Benchmark for Tl2SnCl6 (Fm-3m)

Volume
- calculated, WC: 26.61 Å³/atom
- calculated, PET-OMat-S (machine-learned potential): 30.03 Å³/atom
- calculated, HSE06+D3: 28.82 Å³/atom
- calculated, LDA: 24.12 Å³/atom
- calculated, PBE: 30.14 Å³/atom
- calculated, PBEsol: 26.67 Å³/atom
- calculated, SevenNet-l3i5 (machine-learned potential): 30.11 Å³/atom
- calculated, HSEsol: 27.03 Å³/atom
- calculated, optB88-vdW: 28.21 Å³/atom
- calculated, r2SCAN: 27.96 Å³/atom
- calculated, PET-MAD-S 1.6 (machine-learned potential): 28.01 Å³/atom
- calculated, r2SCAN+rVV10: 26.71 Å³/atom
- calculated, PET-OMAD-S (machine-learned potential): 26.8 Å³/atom
- calculated, MACE-MPA-0 (machine-learned potential): 29.71 Å³/atom
- experiment: 27.53 Å³/atom (diffraction)

Lattice constant a
- calculated, r2SCAN: 10.02 Å
- calculated, PBE: 10.28 Å
- calculated, PBEsol: 9.865 Å
- experiment: 9.99 Å (K2PtCl6 type (J1_1))
- experiment: 9.97 Å (K2PtCl6 type)